First-principles data

PBE gives ordered Ga₀.₅Al₀.₅ (R-3m, #166) ((10-10) biaxial strain, ε = +1.5%) a mass density of 4.546 g/cm³, an average nearest-neighbour interatomic distance of 2.892 Å, a minimum first-shell distance around Ga of 2.892 Å and a distance from gallium to the furthest atom in its first coordination sphere of 3.018 Å. Experiment gives Pd (Fm-3m) a bulk modulus of 180.8 GPa (fcc). PBE predicts that Pd (Fm-3m, #225) has a K0 of 170 GPa. PBE predicts that TaBiCs₄Cl₁₂ (R-3m, #166) has a hole conductivity effective mass (directional harmonic mean) of 3.353 m_0. PBEsol gives MgBi2TiO6 (R-3) (+1.5% biaxial strain in the (0001) plane) an a-axis lattice constant of 5.718 Å, a unit-cell edge length c of 13.23 Å, a mass density of 7.796 g/cm³, an average nearest-neighbour interatomic distance of 2.070 Å, a minimum first-shell distance around Bi of 2.398 Å and a distance from bismuth to the furthest atom in its first coordination sphere of 2.407 Å. PBE predicts that TiNb2TaSi4 (Pmm2) (+2% uniaxial strain along [100]) has an electronic density of states near the Fermi level (within about 0.2 eV) of 0.473 states/eV per atom. PBE predicts that NiTb₄Sb (P4/mcc, #124) has a formation energy per atom of -0.45 eV per atom. LDA gives VTa₃O₁₀ (Pm, #6) (pressure: 9 GPa) a volume of 11.9 Å3/atom. PBE gives Cs₂Se (P2₁/c, #14) a formation energy per atom of -1.07 eV per atom. PBE gives NiPtSi₄ (R-3m, #166) a formation energy per atom of -0.33 eV per atom. r2SCAN gives AgIn (Imma) a formation energy per atom of 0.01 eV per atom. r2SCAN predicts that ordered In₀.₇₅Ga₀.₂₅N (P3m1, #156) (in the In₃ScN₄ lattice) has an average nearest-neighbour interatomic distance of 2.107 Å and an average of the 4 shortest interatomic distances from the Ga site of 2.075 Å. MACE-MPA-0 (machine-learned potential) predicts that Ta3CN2 (Imm2) (+3% biaxial strain in the (001) plane) has an energy difference ΔE with respect to the unstrained lattice of 23.73 meV atom⁻¹ and a mean biaxial stress (tension positive) of 10.58 GPa. r2SCAN+rVV10 predicts that In₂Pd₉Au (Cmmm, #65) (pressure: 6 GPa) has a calculated E_gap of 0.00 eV. r2SCAN predicts that Sc2TaVO8 (I-4) (+1.5% biaxial strain in the (001) plane) has a volume of 10.9 Å3/atom. PBE+D3(BJ) gives VReS2Se2 (P3m1) an electronic density of states near the Fermi level (within about 0.2 eV) of 0.901 states/eV per atom, a spin polarisation of the electronic states near the Fermi level of -9.42 % and a maximum local spin moment of 0.211 μ_B. PET-OMat-S (machine-learned potential) gives GeInSbTe₄ (I-4m2, #119) a lowest zone-center optical phonon frequency (negative if imaginary) of -115.1 1/cm. PBEsol gives NiRu₃GeSi₃ (Pm, #6) a volume of 13.3 Å3/atom. LDA predicts that an atomically thin sheet of Sb₃InSe₂Te₄ (remark: doubtful) has a conduction band minimum below the vacuum level of 4.77 eV. PET-OMat-S (machine-learned potential) gives Ga₂NAs (P-4m2, #115) (in the Ga₂NP lattice) a c44 of 60.48 GPa. PBE gives YScN2 (P4/mmm) (+0.8% uniaxial strain along [110]) an a-axis lattice constant of 3.358 Å, a unit-cell edge length c of 4.712 Å, a mass density of 5.059 g/cm³, an average nearest-neighbour interatomic distance of 2.356 Å, a minimum first-shell distance around Sc of 2.356 Å and a distance from scandium to the furthest atom in its first coordination sphere of 2.386 Å. PET-MAD-S 1.6 (machine-learned potential) gives In₂B₅AlN₈ (P3m1, #156) (remark: without LO-TO splitting) a highest optical phonon frequency at Γ of 1221 1/cm. PBE predicts that Mo₂WTaC₄ (P3m1, #156) (in the TaWMo₂N₄ lattice) has an electronic density of states near the Fermi level (within about 0.2 eV) of 0.363 states/eV per atom. PBEsol gives CuNiHf₂ (Amm2, #38) ((001) biaxial strain, ε = +0.5%) an a-axis lattice constant of 4.086 Å, a lattice constant b of 3.242 Å, a unit-cell edge length c of 9.762 Å, a mass density of 12.31 g/cm³, an average nearest-neighbour interatomic distance of 2.620 Å and a minimum first-shell distance around Cu of 2.554 Å. Experiment gives TiO2 (P21/c) a volume of 8.68 Å³/atom (diffraction). MACE-MPA-0 (machine-learned potential) predicts that baddeleyite-type TiO2 (P21/c) has a volume of 10.0 Å3/atom. As measured, unstrained Ru2B3 (hexagonal, P63/mmc) has a = 2.905, c = 12.812 Å and a density of 8.32 g/cm³ (theoretical density from lattice). r2SCAN predicts that Ru₂B₃ (P6₃/mmc, #194) ((10-10) biaxial strain, ε = +2%) has a unit-cell edge length c of 13.04 Å, a mass density of 8.111 g/cm³, an average nearest-neighbour interatomic distance of 2.059 Å, a minimum first-shell distance around B of 1.853 Å, a distance from boron to the furthest atom in its first coordination sphere of 2.221 Å and an out-of-plane strain normal to (10-10) of -1.498 %. SevenNet-0 (machine-learned potential) gives MoGeSi (I4mm, #107) a lowest zone-center optical phonon frequency (negative if imaginary) of 120.5 1/cm. r2SCAN+D3(BJ) gives Bi5Sb3Se12 (Pm) (+3.6% shear strain between [100] and [010]) a me* of 0.36 m_0. LDA gives ZnHg₂Te₃ (C2, #5) ((001) biaxial strain, ε = +2%) a hole conductivity effective mass (directional harmonic mean) of 0.521 m_0. PET-OMat-S+D3(BJ) (machine-learned potential) predicts that BiAg₂SbS₄ (C2/m, #12) has a K0 of 72 GPa. PW91 predicts that InTlSSe (P4/mmm, #123) (+3.6% biaxial (100) strain at constant perpendicular cell length) has an electronic density of states near the Fermi level (within about 0.2 eV) of 0.593 states/eV per atom, a Fermi velocity averaged over the Fermi surface of 6.284 10⁵ m/s, an energy difference ΔE with respect to the unstrained lattice of 21.52 meV atom⁻¹ and a mean biaxial stress (tension positive) of 3.233 GPa. CHGNet 0.3.0 (machine-learned potential) predicts that ZnAg3 (Pm-3m) (remark: without LO-TO splitting) has a highest optical phonon frequency at Γ of 156 1/cm. rev-vdW-DF2 predicts that Mo₂WTaSe₈ (P3m1, #156) has an a-axis lattice constant of 3.341 Å, a unit-cell edge length c of 25.96 Å, a mass density of 7.867 g/cm³ and an average nearest-neighbour interatomic distance of 2.558 Å.